Computed values

Compound	Symmetry	Case	Theory	Remark	WF [eV]	measured
cubic AlPdLi2	F-43m, No. 216	(110) surface plane, slab thickness = 4.3 Å	DFT (PBEsol)	-	3.5	-
HfTiSi2	P21/m	(010) surface, 5.5 Å film	AM05	-	3.9	-
TaGe2	P6222	(0001) surface, 4.5 Å film	DFT (r2SCAN)	-	4.3	-
cubic rhodium	Fm-3m, No. 225	(110) surface plane, slab thickness = 6.7 Å	DFT-LDA	-	4.9	work function 4.8 eV ((110) face)
Mo3S4Se2	-	substitutional arsenic on the sulfur site (As_S) (site 4 of 4) in a sheet, 1/12 substitution	DFT (PBE)	doubtful	6.0	-
PdAuCuSn2	P3m1	(11-20) surface, 6.7 Å film	DFT (PBEsol)	-	4.5	-
cubic CoSr2H6	Fm-3m, No. 225	(111) surface plane, slab thickness = 8.6 Å	DFT (PBEsol)	-	1.2	-
half-Heusler BiNiY	-	(110) surface plane, slab thickness = 13.5 Å	PW91	-	3.5	-
tetragonal Al6VY	I4mm, No. 107	(100) surface plane, slab thickness = 6.0 Å	DFT (PBEsol)	-	4.1	-
β-tin	I4_1/amd, No. 141	(100) surface plane, slab thickness = 11.9 Å	DFT-LDA	-	4.4	work function 4.4 eV ((100) face)
cubic iron	Fm-3m, No. 225	(111) surface plane, slab thickness = 5.9 Å	DFT-LDA	doubtful	5.5	Fe (bcc, Im-3m): work function 4.81 eV (single crystal, (111) face, photoemission)
PdAuSn2	-	(10-10) film, about 15 Å thick	DFT (PBE)	-	4.2	-
Zr3S4Se2	-	neutral Zr vacancy (site 2 of 2) in a sheet, 27-atom cell	DFT-LDA	-	6.6	-
ThPd2Si2	I4/mmm	(100) surface, 8.4 Å film	DFT-LDA	-	4.3	-
orthorhombic Mo4Ti	Fmmm, No. 69	(010) surface plane, slab thickness = 9.0 Å	DFT (PBE)	-	4.6	-
HfPdSi	Pnma	(010) surface, 5.8 Å film	DFT (PBEsol)	-	4.4	-
rhombohedral B2CTe	R3m, No. 160	sheet, thickness of 2 layers	r²SCAN+rVV10+SOC	doubtful	4.2	-
gold dioxide	-	(001) film, around 7 Å in thickness	PBE+D3(BJ)	-	6.4	-
rhombohedral CuHFCl	R3m, No. 160	sheet, thickness of 2 layers	PBE+D3	doubtful	8.6	-
ε-Cu3Sn	Pmmn	(100) surface, 8.5 Å film	DFT (r2SCAN)	-	4.7	-
TaNb2N3	-	(10-10) film, about 7 Å thick ({11-20} on the underlying hexagonal axes), with C for the outermost N	HSEsol	doubtful: this k-mesh is coarse for a metal	4.4	-
ordered Mg0.5Zn0.5	-	(100) film, ~8 Å thick ({11-20} of the parent hexagonal lattice), outermost Mg replaced by In	DFT (PBE)	-	4.0	-
MgMnGe	P4/nmm	(001) surface, 6.4 Å film	DFT (PBEsol)	-	3.6	-
orthorhombic NiTiGeSi	Pmn2_1, No. 31	(100) surface plane, slab thickness = 5.8 Å	DFT (PBE)	-	4.4	-